MACE-MPA-0 (machine-learned potential) gives CoPt12Rh3 in P4/mmm, No. 123 a formation energy of -0.02 eV/atom.
r²SCAN predicts that La2Zr2O7 in C2/m, No. 12 (+3% biaxial strain in the (001) plane) has a mean electron effective mass of 0.55 m_e.
r²SCAN predicts that CrB-type VB in Cmcm, No. 63 (-2.25% uniaxial strain along [100]) has a volume of 8.9 Å³/atom. When unstrained VB (Cmcm) is measured, the volume is 9.16 Å³/atom (295 K, diffraction).
SG4 predicts that Nb4WSe10 in R3m, No. 160 (remark: doubtful: it includes the strain energy of another functional's geometry) has a formation energy of -0.83 eV/atom.
N12 gives EuIn2 in Imma, No. 74 a net magnetic moment of 2.34 μB/atom.
PET-OMAD-S (machine-learned potential) gives Ga4Y3N7 in R3m, No. 160 a volume of 14.1 Å³/atom.
PBEsol predicts that V4ZnC2As in P-6m2, No. 187 (+0.75% uniaxial strain along [11-20]) has a volume of 11.6 Å³/atom.
r²SCAN gives Y2RuZnC in P4/mmm, No. 123 (+2% biaxial strain in the (100) plane, other dimensions held) a mean distance to the nearest neighbour of 2.423 Å, a shortest distance from C to its first shell of neighbours of 1.974 Å and a longest distance from C to its first shell of neighbours of 1.974 Å.
PBEsol predicts that Cd5ZnSTe5 in P3m1, No. 156 has a formation energy of -0.39 eV/atom.
PET-OMat-S (machine-learned potential) predicts that W3Nb in Cmcm, No. 63 has a lowest optical phonon at the zone centre (negative if imaginary) of 139.3 cm⁻¹.
HSE06 gives Hg3PbTe4 in P-43m, No. 215 a formation energy of -0.23 eV/atom.
r²SCAN predicts that CdPb4S4Se in R3m, No. 160 has a mean electron effective mass of 0.19 m_e.
rev-vdW-DF2 gives W3VSe8 in P-6m2, No. 187 a net magnetic moment of 0.07 μB/atom.
PET-OMAD-S (machine-learned potential) predicts that LuPt2Al in Fm-3m, No. 225 (remark: without LO-TO splitting) has a highest zone-center phonon frequency of 202 cm-1.
TPSS predicts that Cs2PdNiH6 in P-3m1, No. 164 (remark: doubtful: the gap is so narrow that the bands may be inverted) has a mean electron effective mass of 0.30 m_e.
BLYP predicts that PdNiGe2 in P21/m has a density of states within about 0.2 eV of the Fermi level of 0.342 states/eV per atom.
r2SCAN-L gives SrNiPdSi in R3m (remark: doubtful: it includes the strain energy of another functional's geometry) a formation energy of -0.54 eV/atom.
PET-OMat-S (machine-learned potential) predicts that MgZn5Se2Te4 in P3m1 (+1.2% biaxial strain in the (0001) plane) has an energy relative to the unstrained cell of 2.239 meV/atom and a mean in-plane stress, positive in tension of 1.036 GPa.
PBEsol predicts that Cu7In in Fm-3m, No. 225 has a lowest optical phonon at the zone centre (negative if imaginary) of 78.85 cm⁻¹.
r²SCAN predicts that RbLiCdSe2 in I-4m2, No. 119 has a hole mass (harmonic mean over directions) of 0.636 m_e, a shear modulus (Hill average) of 13.25 GPa, a Young's modulus (Hill average) of 33.70 GPa, an elastic constant C11 of 57.86 GPa and an elastic constant C12 of 8.68 GPa.
HSE06+D3(BJ) gives C42H24N16Se2 in P-1, No. 2 a volume of 11.5 Å³/atom.
r²SCAN predicts that BAlN2 in Pca21, No. 29 (+1.5% biaxial strain in the (001) plane) has a lattice constant a of 4.882 Å, a lattice constant b of 5.967 Å, a lattice constant c of 4.388 Å, a density of 3.420 g/cm³, a mean distance to the nearest neighbour of 1.676 Å and a shortest distance from B to its first shell of neighbours of 1.595 Å.
MACE-MPA-0+D3(BJ) (machine-learned potential) gives Sb4S3Se2Te in P3m1, No. 156 (-0.75% uniaxial strain along [1-100]) a volume of 26.4 Å³/atom.
MS0 gives TaS2 in P21/c, No. 14 a formation energy of -0.88 eV/atom. Experiment gives TaS2 (phase not stated) a formation enthalpy of -354 kJ/mol (298.15 K).